First-principles data

Calculations on VSb$_3$Rh$_{12}$ (Im-3m, #229) with OFR2 (remark: doubtful: it includes the strain energy of another functional's geometry) yield an energy of mixing from VRh3 and SbRh3 in the Pm-3m structure of 0.803 meV/atom. Calculations on MoWPt$_4$ (P6/mmm, #191) with EAM (force field) yield an energy of mixing from MoPt2 and WPt2 in the P6/mmm structure of -2.026 meV/atom. Calculations on Fe$_{Hf}$ in t-HfO$_2$ (6.25% Fe) with r2SCAN+rVV10 yield a net spin moment of the cell of 4 μB and a largest spin moment on one atom of 3.240 μB. With CHGNet 0.3.0 (machine-learned potential), we obtain for the TiTaMo$_3$ (100) surface (Fmm2, #42) (9.5 Å film) a surface energy of 2.2 J/m². Calculations on Cd substituting for Ga in Ga4GeSb2Te (I-42m) (1 in 16) with PET-MAD-S 1.6 (machine-learned potential) yield a substitution energy of 0.5 eV. Calculations on an isolated sheet of VPt$_3$S$_4$Se$_4$ (Pm, #6) (2 layers) with r²SCAN yield a largest spin moment on one atom of 1.244 μB. Calculations on As substituting for O (next to 1 Fe) in K2NaFeO3 (Cmme) (1 in 12) with AM05 yield a net spin moment of the cell of 1 μB and a largest spin moment on one atom of 3.567 μB. With r2SCAN+SOC, we obtain for Bi$_{Se}$ in Cu$_2$ZnSnSe$_4$ (I-42m, #121) (1 in 16) (remark: doubtful: it includes the strain energy of another functional's geometry) a substitution energy of 1.8 eV. With HSE06, we obtain for CaRu$_2$BSnSi (P4mm, #99) a volume of 16 Å³ per atom. Calculations on the Ba$_3$Sr (11-20) surface (P-6m2, #187) (8.6 Å film) with HSEsol yield a calculated band gap of 0.0 eV. Calculations on Ba$_2$Ni$_3$PdP$_8$ (P-4m2, #115) with PBEsol yield a volume of 18 Å³ per atom. With r²SCAN, we obtain for Y$_2$Ag$_2$Mg$_2$Ga (Cm, #8) a volume of 22 Å³ per atom. Calculations on the Y$_2$FeNiGe$_4$ (010) surface (Amm2, #38) (8.2 Å film) with PBEsol yield a density of states within about 0.2 eV of the Fermi level of 0.653 states/eV per atom. Calculations on Pt$_{Lu}$ in monoclinic fergusonite LuNbO$_4$ (1 in 4) with r2SCAN+rVV10 yield a net spin moment of the cell of 1 μB and a largest spin moment on one atom of 0.554 μB. Calculations on the Ta$_2$Ni$_3$ (110) surface (P4/nmm, #129) (4.4 Å film) with optPBE-vdW (remark: doubtful: it includes the strain energy of another functional's geometry) yield a surface energy of 2.2 J/m². With r2SCAN+D3(BJ)-ATM, we obtain for neutral V$_{Rh}$ (site 1 of 3) in CaY$_2$Rh$_9$ (C2/m, #12) (36-atom cell, from the pure elements) a formation energy of 2.0 eV. With HSE06, we obtain for the Mg$_2$CdZn$_2$Se$_5$ (100) surface (I-4m2, #119) (6.2 Å film) an electron affinity of 3.5 eV. Calculations on vanadium incorporated on the Sr sublattice in Sr$_2$SnO$_4$ (Cmce, #64) (25% V) with r²SCAN yield a calculated widest gap near the Fermi level of 1.085 eV and a calculated gap between filled and empty levels of 1.085 eV. In experiments on undoped Sr2SnO4 (Cmce), the optical gap is 4.6 eV (roughly, at an unstated temperature, by optical absorption). Calculations on Si$_{N}$ in r-BN (R3m, #160) (1 in 32) with HSE06 yield a calculated widest gap near the Fermi level of 1.890 eV, a calculated gap between filled and empty levels of 1.765 eV, a net spin moment of the cell of 1 μB and a largest spin moment on one atom of 0.192 μB. Experiment gives undoped BN (3-layer polytype, R3m) an optical gap of 5.95 eV (8 K, micro-photoluminescence). Calculations on Sr$_2$CrTaO$_6$ (I4/m, #87) with HSE06 (remark: not the ground state) yield a calculated widest gap near the Fermi level of 3.746 eV, a calculated gap between filled and empty levels of 3.746 eV and a largest spin moment on one atom of 2.561 μB. With r²SCAN, we obtain for neutral V$_{Sn}$ in Au$_2$Cu$_2$Sn (P4/mbm, #127) (30-atom cell) a mean outward shift of the defect site's first shell of neighbours of -0.006 Å and a largest shift of a host atom of 0.355 Å. Calculations on the TaRu$_2$Fe (110) surface (Fm-3m, #225) (6.5 Å film) with PBEsol+DMFT yield a largest lasting moment of a d shell in the paramagnet of 2.724 μB and a largest instantaneous moment of a d shell of 2.919 μB. Calculations on Sc2Ag2Al (Cmmm) with PBEsol yield a formation energy of -0.3 eV per atom. With GFN1-xTB (tight binding), we obtain for Rh substituting for Nb in 2H-NbS2 (P63/mmc) (1 in 8) (remark: doubtful: it relaxed to a cell whose proportions differ from the given one's by over 8%) a density of states within about 0.4 eV of the Fermi level of 0.708 states/eV per atom. Calculations on MgTi$_2$Sn (P4/mmm, #123) with LDA yield a density of states within about 0.4 eV of the Fermi level of 1.050 states/eV per atom. With HSE06, we obtain for the Ti$_5$ZnSb$_2$ (101) surface (I4/mcm, #140) (4.6 Å film) a density of states within about 0.2 eV of the Fermi level of 0.643 states/eV per atom. With HISS+SOC, we obtain for a film with its surfaces parallel to the (010) planes of Li$_2$PbO$_3$ (about 14 Å thick, with Zr for the outermost Pb) an ionization potential of 7.1 eV. With PBEsol, we obtain for Zr2Ge (P4/nmm) a volume of 20 Å³ per atom. Calculations on Cu substituting for Mn in Mn2Co4AlGe (R-3m) (1 in 8) with PBEsol yield a substitution energy of 1.0 eV. Calculations on Ag$_{Mg}$ in MgPt$_2$Al (I4/mmm, #139) (1 in 8) with r²SCAN yield a lattice constant a of 4.086 Å, a lattice constant c of 7.094 Å, a mean distance from the doped site to its 12 nearest neighbours of 2.789 Å and a change in volume per atom of 0.311 %. Calculations on Ba3Mg3Cu2Au (P-6) with PET-OMAD-S (machine-learned potential) yield a bulk modulus of 29 GPa. Calculations on the BaCuAs (100) surface (I4$_1$md, #109) (8.8 Å film) with r²SCAN yield a work function of 2.7 eV.